DFT results

compound	symmetry	case	method	result	measured
Ba2In7Sn	P-4m2	-1% uniaxial strain along [110]	r²SCAN	average volume per atom 30 Å³/atom	-
SO2	Aea2	at 6 GPa	PBEsol+D3(BJ)	calculated minimum vertical band gap 3.102 eV	-
ZrSn2S2Se4	Cm	-	r²SCAN+D3(BJ)	calculated minimum vertical band gap 1.044 eV	-
C6H9N3S2	P21	(001) biaxial strain, ε = +3%	OFR2	CBM effective mass 2.29 m0	-
HfO2	P42/nmc	-0.8% uniaxial strain along [110]	PBEsol	calculated minimum vertical band gap 4.633 eV	unstrained HfO2 (monoclinic, P21/c): smallest direct gap = 5.61 eV (powder, 300 K, diffuse reflectance)
Cs2NiIClBr2	Pm	-	PBEsol	E_form -1.3 eV per atom	-
MoBr4	C2/m	-	LDA	calculated VBM–CBM gap 0.0 eV	-
MnFeHfSn2	I-4m2	-	PBEsol	E_form 0.1 eV per atom	-